First-principles data

| Compound | Symmetry | Method | Result | experiment |
|---|---|---|---|---|
| InPd2Ti2 | P4/mbm | r2SCAN | volume per atom 16.9 Å3/atom | - |
| ThCr2Si2-type BaRu2As2 | I4/mmm | r2SCAN | volume per atom 21.5 Å3/atom | - |
| SnHgKF6 | P1 | r2SCAN | high-frequency dielectric constant ε_∞ 2.29; lowest optical phonon frequency at Γ 32 cm^-1; highest Γ-point phonon frequency including LO–TO splitting 636 cm^-1 | - |
| Pb9Mo2S4 | P-3m1 | r2SCAN+rVV10 | calculated bandgap energy 0.00 eV | - |
| InSe | R-3m | r2SCAN+rVV10 | average electron effective mass 0.12 m₀ | InSe (phase not stated): electron mass 0.143 m_e |
| SnCoSc | P63/mmc | r2SCAN | maximum on-site magnetic moment 1.28 Bohr magnetons; saturation magnetization 0.00 T; absolute spin polarisation at the Fermi level 0.0 % | - |
| ZnBa2S3 | Pnma | HSE06 | calculated direct band gap 2.94 eV | band gap 3.18 eV (powder, optical absorption spectrum) |
| RbCO2Cl | C2/m | HSE06 | net magnetization 0.00 μ_B/atom | - |